hybrid DFT (HSE06) gives Pd4Pt2AlIn intermetallic (I4/mmm) a N(E) within ~0.4 eV of EF of 0.544 states/eV per atom, a polycrystalline shear modulus in the Voigt-Reuss-Hill approximation of 57.41 GPa, a Hill-averaged Young's modulus of 156.2 GPa, an alloy formation enthalpy from the Fm-3m parent compounds Pd6AlIn and Pt6AlIn of 4.935 meV per atom, a Hill-averaged Poisson ratio of 0.360 and a longitudinal sound speed in the polycrystalline material of 4.500 km/s.
HSEsol predicts that Hg substituting for Cd (site 1 of 2) in Mg2Cd3Te5 (Cm) (1 in 9) has a calculated widest band gap in the vicinity of the Fermi level of 1.901 eV and a calculated HOMO-LUMO gap of 1.901 eV. Experimentally, Cd0.6Mg0.4Te (alloy, F-43m) has a band gap of 2.35 eV (film, 5 K).
DFT-PBEsol predicts that Al_Hg (4-fold site) in Cs5Hg19 intermetallic (I4/m) (substituted fraction x = 1/19) has a N(E) within ~0.4 eV of EF of 0.436 states/eV per atom.
hybrid DFT (HSE06) predicts that neutral In_i in In6NP3As2 (Pm) (24-atom simulation cell) has a calculated HOMO-LUMO gap of 0.000 eV.